Computed values

* SnSi5 (I-4m2): PBEsol (remark: doubtful: differences from other cells or methods may come from unequal k-meshes, smearings or other settings; without LO-TO splitting) highest zone-center phonon 475 cm-1
* InGaO3 (R32), -0.75% biaxial strain in the (10-10) plane: PBE (remark: without LO-TO splitting) highest zone-center phonon 606 cm-1
* InB2N3 (P3m1): PBEsol (remark: doubtful) elastic constant C44 96.75 GPa, Poisson's ratio (Hill average) 0.301, longitudinal speed of sound in a polycrystal 8.097 km/s, transverse speed of sound in a polycrystal 4.323 km/s, elastic Debye temperature 700.2 K
* ordered W0.75Mo0.25O3 (P4/mmm), (110) biaxial strain, ε = +1.2%: r2SCAN lattice constant a 7.620 Å, lattice constant c 3.850 Å, density 6.238 g/cm³, mean distance to the nearest neighbour 1.909 Å, shortest distance from W to its first shell of neighbours 1.905 Å, longest distance from W to its first shell of neighbours 1.925 Å
* MoSSe (P-6m2), (0001) biaxial strain, ε = -1.6%: GW (G₀W₀@PBE) (remark: doubtful) computed band gap 1.18 eV [experimental value: MoSSe (P3m1): optical gap = 1.68 eV (film, 1 layer, photoluminescence)]
* TiWCo6 (P4/mmm), (001) biaxial strain, ε = +2.25%: LDA density of states within about 0.2 eV of the Fermi level 1.097 states/eV per atom
* SnSi2CGe2 (Imm2): PBEsol (remark: doubtful: it includes the strain energy of another functional's geometry) formation energy 0.19 eV/atom
* ordered Hf0.5Ti0.5Si (P2_1/m), (001) biaxial strain, ε = +1.6%: PBE density of states within about 0.2 eV of the Fermi level 0.275 states/eV per atom
* Cu2Cd3Sn3O8 (C2): PBEsol volume 14.5 Å³/atom
* ordered Mg0.5Zn0.5S0.75Se0.25 (P1), Cm site ordering, fraction of unlike pairs = 50%: LAK (remark: doubtful: it includes the strain energy of another functional's geometry) energy relative to the Cm order with 58% unlike pairs -3.237 meV/atom
* ordered Sn0.5Si0.5O2 (P-6m2), with the lattice vectors of GeSiO4: r²SCAN+D3(BJ) computed smallest direct gap 4.843 eV
* HfGeSi2O8 (Immm), with the lattice vectors of HfSnSi2O8: RPBE computed band gap 1.13 eV
* Ti3Nb3Al2C4 (P-3m1): r2SCAN density of states within about 0.4 eV of the Fermi level 0.301 states/eV per atom
* Y2TiSiO7 (Cm): PBEsol electron effective mass 2.85 m_e
* P-gold(I) bromide, [100] axis strained uniaxially by -1.5%: vdW-DF-cx volume 27.5 Å³/atom [experimental value: unstrained AuBr (P42/ncm): volume = 28.02 Å³/atom (diffraction)]
* La3Pd3As4 (I-43d): MACE-MPA-0 (machine-learned potential) volume 22.9 Å³/atom
* wolframite-type scandium niobate (P2/c), (001) biaxial strain, ε = +2%: rSCAN energy relative to the unstrained cell 8.022 meV/atom, mean in-plane stress, positive in tension 5.659 GPa
* PbPtHfO4 (I4mm), with the lattice vectors of PbPdHfO4: rVV10 mean distance to the nearest neighbour 2.043 Å, mean distance from the Pt site to its 4 nearest neighbours 1.984 Å
* PbGeSi4 (P3m1): PET-MAD-S 1.6 (machine-learned potential) shear modulus (Hill average) 37.82 GPa, Young's modulus (Hill average) 95.23 GPa, elastic constant C11 117.2 GPa, elastic constant C12 38.47 GPa, elastic constant C13 35.57 GPa, elastic constant C33 139.9 GPa
* L10 PtPd (P4/mmm): WC (remark: doubtful) density of states within about 0.4 eV of the Fermi level 1.574 states/eV per atom
* NaCl-type sodium hydride, [001] axis strained uniaxially by -1.2%: PBE+D3(BJ) volume 13.1 Å³/atom [experimental value: unstrained NaH (Fm-3m): volume = 14.53 Å³/atom (diffraction)]
* Ba2SnPbO6 (Fm-3m), (001) biaxial strain, ε = -1%: PBE (remark: without LO-TO splitting) highest zone-center phonon 687 cm-1
* NaBiS2 (I41/amd), +1% biaxial strain in the (001) plane: rVV10 electron effective mass 0.15 m_e
* InGa2As2Sb (P3m1), (10-10) biaxial strain, ε = +1%: LDA volume 26.2 Å³/atom